DFT results

PbSb3 [R-3m] / PET-MAD-S 1.6 (machine-learned potential) / atomic volume: 32.8 Å³/atom
1T-TaS2 / mTASK / calculated band gap Eg: 0.00 eV
URh2Ge2 [Fmmm] / LDA (remark: doubtful: it includes the strain energy of another functional's geometry) / formation energy from the elements: -0.48 eV per atom
Sc4ZrAg5 [P4/mmm] / GGA-PBEsol / bulk modulus B: 97 GPa
C6Cl4S4 [P21/c] / rVV10 (remark: doubtful) / reciprocal of the direction-averaged inverse hole effective mass: 2.820 mₑ
gamma′-Pt3Al / LDA / electronic DOS in a window of about ±0.2 eV centered on the Fermi energy: 0.673 states/eV per atom / mean carrier speed at the Fermi energy: 3.838 10⁵ m/s
TiFeO3 [R-3m], on the lattice of TiRuO3 / r²SCAN / electronic DOS in a window of about ±0.2 eV centered on the Fermi energy: 0.963 states/eV per atom / spin polarization ratio near the Fermi energy: 52.75 % / largest atomic spin magnetic moment: 3.357 μ_B [measured: unstrained TiFeO3 (ilmenite, R-3): ordered moment 4 μB (for Fe)]
Sc3PtGaAl2SnGe [Ima2] / PET-OMat-S (machine-learned potential) / formation energy from the elements: -0.78 eV per atom
Ti2Fe2RhCuAl2 [P-4m2] / PET-OMat-S (machine-learned potential) (remark: without LO-TO splitting) / maximum zone-center phonon frequency (no LO-TO splitting): 379 cm⁻¹
Rh7Sn3 [C2/m], at 3 GPa / PET-MAD-S 1.6 (machine-learned potential) / atomic volume: 15.2 Å³/atom
C7BrF4N [Pna21], at 1 GPa / revM11 / calculated minimum direct band gap: 9.314 eV
Hf5Pd [Cmmm], +0.5% uniaxial strain along [100] / vdW-DF2 / atomic volume: 22.1 Å³/atom
NaCdF3 [R3c], -2% uniaxial strain along [11-20] / GGA-PBEsol / median energy of optical transitions: 11.18 eV / strain energy per atom: 1.019 meV atom⁻¹ / uniaxial stress (+ tensile, − compressive): -0.965 GPa
CdS [I-4m2], on the lattice of MnS / HSE / calculated band gap Eg: 2.41 eV [measured: unstrained CdS (phase not stated): band gap 2.4 eV (bulk macrocrystals)]
Ag3PO4 [P-43n], +2.25% biaxial strain in the (001) plane / revTPSS / strong-absorption edge at α = 10 × 10⁴ cm⁻¹: 3.416 eV / 589 nm reflectivity: 14.36 % / index of refraction at 589 nm: 2.201 / extinction coefficient at 589 nm: 0.185 / index of refraction at 193 nm: 1.682 / extinction coefficient at 193 nm: 0.996 [measured: unstrained Ag3PO4 (P-43n): refractive index 1.975 (powder, at 589 nm, grain immersion in index oils)]
Fe7InAl4 [P-3m1] / MACE-MPA-0 (machine-learned potential) / lowest Γ-point phonon frequency excluding acoustic modes (imaginary reported as negative): 80.27 cm⁻¹
CuInSnTe4 [Imma] / r²SCAN / density: 6.306 g/cm³ / mean nearest-neighbor separation: 2.702 Å / lattice parameter a: 8.417 Å / b lattice parameter: 8.431 Å / cell length c: 11.98 Å / average distance from the Te site to its 4 nearest neighbors: 2.881 Å
Hf5ZrSe3 [R3] / HSE / calculated band gap Eg: 0.00 eV
Ga4AlAs3Sb2 [Imm2], +1.5% biaxial strain in the (100) plane, other dimensions held / HSE / calculated band gap Eg: 0.74 eV
V8Zn [I4/mmm], -0.5% uniaxial strain along [100] / r²SCAN / atomic volume: 13.4 Å³/atom
Cd3HgS4 [Amm2], +1.5% biaxial strain in the (010) plane, other dimensions held / mBJ / calculated band gap Eg: 2.00 eV
MnIrCoAl [P4/nmm], +0.8% uniaxial strain along [001] / PBEsol+DMFT / largest paramagnetic-state d-shell local moment at long times: 3.484 μ_B / largest instantaneous d-shell moment m_inst: 3.665 μ_B
Nb8Co3Cu [C222] / PET-OMat-S (machine-learned potential) / bulk modulus B: 190 GPa
Mn7Ru [I4/mmm] / r²SCAN (remark: not the ground state; doubtful) / formation energy from the elements: 0.50 eV per atom
Hf2GeSi2 [P4/mbm] / PET-OMat-S (machine-learned potential) (remark: without LO-TO splitting) / maximum zone-center phonon frequency (no LO-TO splitting): 425 cm⁻¹
MgHg3S2Se2 [R3m], +2% biaxial strain in the (0001) plane, other dimensions held / LDA / calculated band gap Eg: 0.00 eV
Ba2GaAgO4 [P4/mmm] / mBJ / calculated minimum direct band gap: 2.889 eV
Rb2LiCdF6 [Fm-3m], +0.5% biaxial strain in the (001) plane / r²SCAN / electronic DOS in a window of about ±0.2 eV centered on the Fermi energy: 0.732 states/eV per atom / strain energy per atom: 0.055 meV atom⁻¹ / average in-plane stress (tensile positive): 0.364 GPa
Cr5Ir [P4/mmm], -3% biaxial strain in the (100) plane / MS2 (remark: doubtful: the run may have ended in a false, metastable or unconverged electronic or spin state) / total magnetic moment per atom: 0.46 μB/atom
AuCd2AlTe4 [I-42m] / GGA-PBEsol / reciprocal of the direction-averaged inverse hole effective mass: 0.122 mₑ / G_VRH: 16.59 GPa / VRH Young's modulus: 44.67 GPa / elastic constant C11: 62.12 GPa / elastic constant C12: 41.30 GPa
YCo2Ge2 [I4/mmm] / rev-vdW-DF2+U+SOC / electronic DOS in a window of about ±0.2 eV centered on the Fermi energy: 0.653 states/eV per atom
octafluoronaphthalene (C10F8), at 1 GPa / rVV10 (remark: doubtful) / effective mass of electrons: 6.38 mₑ